Computed values

## ordered Ga0.75Al0.25P0.25Sb0.75 [#8], germanium substitutional on gallium (next to 2 P and 2 Sb), Ge doping level: 8.33%
GGA-PBE results
lattice constant a: 14.11 Å
lattice constant b: 4.323 Å
lattice constant c: 7.381 Å
mean distance from the doped site to its 4 nearest neighbours: 2.666 Å
change in volume per atom: 0.570 %

## CdTeMoO6 [#113]
HSE06@PBE results
calculated band gap: 4.65 eV
experimental value: band gap 3.59 eV (tetragonal)

## ordered Zr0.25Ti0.75O2 [#65]
r2SCAN+rVV10 results
volume: 10.9 Å³/atom

## K3TaNb2O9 [Amm2], neutral H interstitial, 30-atom cell
GGA-PBEsol results
remark: doubtful
net spin moment of the cell: 0.118 μB
largest spin moment on one atom: 0.021 μB

## GeSiCSn [#160], (11-20) slab, 5.7 Å thick layer
r²SCAN results
surface energy: 1.31 J/m2

## defect chalcopyrite CdAl2Te4 [I-4], Zn substituting for Al (site 2 of 2), 1 in 10
PET-OMat-S+D3(BJ) (machine-learned potential) results
substitution energy: 0.59 eV

## In3GaAl2N6 [P3m1]
HSE06@PBE results
calculated widest gap near the Fermi level: 1.678 eV
calculated gap between filled and empty levels: 1.678 eV

## ordered ZnS0.8Te0.2 [#119], (100) slab, 6.0 Å thick layer
GGA-PBE results
surface energy: 0.37 J/m2

## 4H-zinc sulfide, (10-10) slab, 6.7 Å thick layer
GGA-PBE results
surface energy: 0.46 J/m2

## lanthanum zirconium silicide LaZr3Si4 [#6], at a (001) biaxial strain of -0.75%, indices referred to the ordered structure's axes
GGA-PBE results
lattice constant a: 5.474 Å
lattice constant b: 3.797 Å
lattice constant c: 7.509 Å

## intermetallic TiNbAl6 [#12], neutral vacancy on the aluminum sublattice (next to 8 Al, 1 Nb and 3 Ti), 24-atom supercell
PW91 results
density of states within about 0.4 eV of the Fermi level: 0.498 states/eV per atom

## cobalt nickel silicide Co3NiSi8 [#139], neutral native silicon interstitial, 24-atom supercell
revPBE results
density of states within about 0.4 eV of the Fermi level: 0.231 states/eV per atom

## bismuth oxysulfide (Bi2O2S) [#139], (101) slab, 11.1 Å thick layer
GGA-PBE results
surface energy: 0.28 J/m2

## SnSSe [#12]
HSE results
calculated smallest direct gap: 1.746 eV

## ZrO2 [P42/nmc], neutral O interstitial, 48-atom cell, O-rich
GGA-PBE results
remark: doubtful: it includes the strain energy of another functional's geometry
formation energy: 2.27 eV

## 2H-tungsten disulfide [#194], freestanding sheet, 1 layer thick
r2SCAN+rVV10 results
remark: doubtful: it includes the strain energy of another functional's geometry
formation energy: -0.91 eV/atom

## HfSiC2 [#186], arsenic substitutional on carbon (next to 1 Hf and 3 Si), +0.8% biaxial strain in the (0001) plane (indexed on the ordered cell), 6.25% As doping
GGA-PBEsol results
calculated widest gap near the Fermi level: 0.812 eV
calculated gap between filled and empty levels: 0.000 eV

## 3R-MoS2 [R3m], sheet, 2 layers
optB86b-vdW results
hole mass (harmonic mean over directions): 0.986 m_e

## Cd4Hg2S3Se3 [P3m1], neutral Hg-on-Cd antisite (site 2 of 4), 36-atom cell, from the pure elements
GGA-PBE results
formation energy: 0.91 eV

## In2SeS [R3m], As substituting for S, 1 in 7
PBE+D3(BJ) results
lattice constant a: 3.993 Å
lattice constant c: 24.19 Å
mean distance from the doped site to its 3 nearest neighbours: 2.624 Å
change in volume per atom: 0.319 %

## NbV4Si3 [I4/mcm]
vdW-DF2 results
volume: 14.6 Å³/atom

## TaSi2 [I4/mmm], (001) surface, 8.2 Å film
GGA-PBEsol results
density of states at the Fermi level: 0.401 states/eV per atom

## ordered GaAs0.75P0.25 [#215]
PET-OMAD-S (machine-learned potential) results
bulk modulus: 67 GPa

## barium zirconate (BaZrO3) [#123], chlorine substitutional on oxygen (site 1 of 2), biaxial ε∥ = +1.5% on (001), 8.33% Cl
GGA-PBE results
remark: doubtful
net spin moment of the cell: 0.416 μB
largest spin moment on one atom: 0.091 μB

## PtSnTeSSe2, neutral vacancy on the tellurium sublattice in a sheet, 36-atom supercell
GGA-PBE results
remark: doubtful
electron affinity: 4.57 eV

## TiTaSi4 [F222], (110) surface, 6.3 Å film
GGA-PBE results
surface energy: 2.41 J/m2

## chalcopyrite CuInSe2 [I-42d], (110) surface, 6.2 Å film
GGA-PBE results
electron affinity: 4.34 eV
experimental value: CuInSe2 (I-42d): electron affinity 4.58 eV

## ZrGeTe4 [#36]
GGA-PBE results
lattice constant a: 4.031 Å
lattice constant b: 17.17 Å
lattice constant c: 11.13 Å
density: 5.817 g/cm³
mean distance to the nearest neighbour: 2.763 Å
shortest distance between two atoms: 2.718 Å
experimental value: a = 3.986, b = 15.95, c = 11.021 Å (orthorhombic layered, single crystal XRD, on the paper's own axes)

## ordered Hf0.5Ti0.5Si2 [#22]
GGA-PBEsol results
volume: 14.8 Å³/atom

## ordered MnSi0.5Ge0.5 [#4], (100) slab, 4.6 Å thick layer
GGA-PBE results
magnetic moment: 1.19 μB/atom

## intermetallic MgSc2Ga2 [#127], (100) slab, 14.5 Å thick layer
r²SCAN results
work function: 3.60 eV

## SOD-magnesium oxide, (001) slab, 9.4 Å thick layer
r²SCAN results
remark: doubtful: it includes the strain energy of another functional's geometry
surface energy: 2.40 J/m2
experimental value: MgO (Fm-3m): surface energy 1.2 J/m² ((001) face, extrapolated to 0 K)